Calculated properties

zinc-blende GaN [F-43m] was studied in PBEsol, where its Poisson's ratio (Hill average) equals 0.261, its Vickers hardness (empirical estimate) equals 16.14 GPa, its longitudinal speed of sound in a polycrystal equals 7.355 km/s, its transverse speed of sound in a polycrystal equals 4.180 km/s and its elastic Debye temperature equals 615.4 K. Measurements on it find a Knoop hardness of 1830 kgf/mm² (zincblende). Measurements on GaN (P63mc) find a Poisson's ratio of 0.18 (single crystal, 298 K), a longitudinal speed of sound of 7.799 km/s (single crystal, average of measured single-crystal elastic constants), a transverse speed of sound of 4.444 km/s (single crystal, average of measured single-crystal elastic constants) and a Debye temperature of 653 K (single crystal, from elastic constants, average of measured single-crystal elastic constants).